Q: What does HSE06@PBE give for SiO2 (Cmce) (+1% uniaxial strain along [010])?
A: The calculated smallest direct gap is 7.181 eV.
Experiment gives unstrained SiO2 (P42/mnm) an optical gap of 8.75 eV (single crystal, 290 K, optical absorption threshold).